{"compound": "WV3S2Se6", "space_group": "P3m1", "method": "hybrid DFT (HSE06)", "average DOS within approximately ±0.4 eV of the Fermi level [states/eV per atom]": 0.079, "spin polarisation in the vicinity of the Fermi level [%]": 49.25, "largest local spin magnetic moment μ_spin [μ_B]": 1.268}
{"compound": "L10 NiPt", "space_group": "P4/mmm, #123", "system": "sheared by +1.5% between the [001] and [100] axes", "method": "DFT-LDA", "average DOS within approximately ±0.2 eV of the Fermi level [states/eV per atom]": 1.756, "mean Fermi velocity ⟨vF⟩ [10⁵ m/s]": 2.929, "spin polarisation in the vicinity of the Fermi level [%]": -24.70, "largest local spin magnetic moment μ_spin [μ_B]": 0.486, "elastic strain energy [meV atom⁻¹]": 1.269, "σ_shear [GPa]": 2.124, "measured": "unstrained Ni0.5Pt0.5 (alloy, Fm-3m): ordered moment 0.28 μB (for Ni, magnetic diffuse neutron scattering)"}
{"compound": "monoclinic UCd2O5", "space_group": "C2/c, #15", "system": "+3% isotropic strain within the (001) plane", "method": "DFT (r2SCAN)", "lattice constant a [angstrom]": 12.00, "lattice parameter c [angstrom]": 7.870, "mass density [g/cm³]": 7.602, "avg. NN distance rNN [angstrom]": 2.100, "shortest Cd–X distance (X in the first shell) [angstrom]": 2.200, "relative change in the (001) interplanar spacing [%]": -4.556}
{"compound": "triclinic C22H25Br2NO2S2Pb", "space_group": "P-1, #2", "method": "r²SCAN+D3(BJ)", "calculated lowest direct bandgap [eV]": 1.866}